Simulation summary

[r²SCAN] α-CuN2O6: maximum sphere-projected spin moment = 0.66 Bohr magnetons, average spin splitting within 1 eV below the valence band maximum = 0.008 eV, avg. spin splitting (CBM to CBM + 1 eV) = 0.00 eV, relative energy of the lowest-lying non-altermagnetic spin structure (lowest altermagnet taken as zero) = 0.2 meV per magnetic atom
[r²SCAN] AlPtFeHf (F-43m): maximum sphere-projected spin moment = 1.93 Bohr magnetons
[r2SCAN+rVV10] CoFeCa2B2 (P-4m2): maximum sphere-projected spin moment = 0.99 Bohr magnetons
[r²SCAN] Co3Te4 (C2/m): maximum sphere-projected spin moment = 1.74 Bohr magnetons
[r²SCAN] Ga3FeHf2 (P63/mmc): maximum sphere-projected spin moment = 2.49 Bohr magnetons, relative energy of the lowest-lying non-altermagnetic spin structure (lowest altermagnet taken as zero) = -63 meV per magnetic atom
[r²SCAN] ZnTiSc2C (P4/mmm): maximum sphere-projected spin moment = 0.25 Bohr magnetons
[r2SCAN+rVV10] PuRb4O4 (C2/m): maximum sphere-projected spin moment = 2.70 Bohr magnetons
[r2SCAN+rVV10] TlAgOsCl6 (C2): maximum sphere-projected spin moment = 1.13 Bohr magnetons
[r2SCAN+U] VS3O9 (Cc): maximum sphere-projected spin moment = 2.02 Bohr magnetons, relative energy of the lowest-lying non-altermagnetic spin structure (lowest altermagnet taken as zero) = -0.5 meV per magnetic atom
[r2SCAN+rVV10] KYbSe2 (R-3m): maximum sphere-projected spin moment = 0.68 Bohr magnetons [observed: ordered moment 0.58 μB (single crystal, for Yb, nuclear Schottky anomaly in zero-field heat capacity)]
[r²SCAN] Pd9V2Mg (P4/mmm): maximum sphere-projected spin moment = 1.64 Bohr magnetons
[r2SCAN+U] CaCoO3 (P21/m): maximum sphere-projected spin moment = 0.91 Bohr magnetons, relative energy of the lowest-lying non-altermagnetic spin structure (lowest altermagnet taken as zero) = -1.9 meV per magnetic atom
[r²SCAN] FeAgCa2O3Se (P4/nmm): maximum sphere-projected spin moment = 3.61 Bohr magnetons
[r²SCAN] MnNiAs (P-62m): maximum sphere-projected spin moment = 3.79 Bohr magnetons
[r2SCAN+U+rVV10] MnCa3Br8 (R-3m): maximum sphere-projected spin moment = 4.59 Bohr magnetons
[r²SCAN] MnMgLa2Se5 (Cmc21): maximum sphere-projected spin moment = 4.14 Bohr magnetons, relative energy of the lowest-lying non-altermagnetic spin structure (lowest altermagnet taken as zero) = -40 meV per magnetic atom
[r²SCAN] Gd4Si3S12 (R3c): maximum sphere-projected spin moment = 6.98 Bohr magnetons, average spin splitting within 1 eV below the valence band maximum = 0.007 eV, avg. spin splitting (CBM to CBM + 1 eV) = 0.004 eV
[r2SCAN+rVV10] HgGdFrSe3 (Cmcm): maximum sphere-projected spin moment = 6.99 Bohr magnetons, relative energy of the lowest-lying non-altermagnetic spin structure (lowest altermagnet taken as zero) = -1.1 meV per magnetic atom
[r²SCAN] V2CoNi6 (Fmmm): maximum sphere-projected spin moment = 1.34 Bohr magnetons
[r²SCAN] MnCe2O2Te2 (C2/m): maximum sphere-projected spin moment = 3.94 Bohr magnetons
[r²SCAN] Ir13Ni3 (Amm2): maximum sphere-projected spin moment = 0.83 Bohr magnetons
[r2SCAN+U] MgMn4O8 (R-3m): maximum sphere-projected spin moment = 4.16 Bohr magnetons
[r²SCAN] Sc (R-3m): maximum sphere-projected spin moment = 0.50 Bohr magnetons
[r²SCAN] W2Gd2O9 (Cmcm): maximum sphere-projected spin moment = 6.84 Bohr magnetons, relative energy of the lowest-lying non-altermagnetic spin structure (lowest altermagnet taken as zero) = 0.0 meV per magnetic atom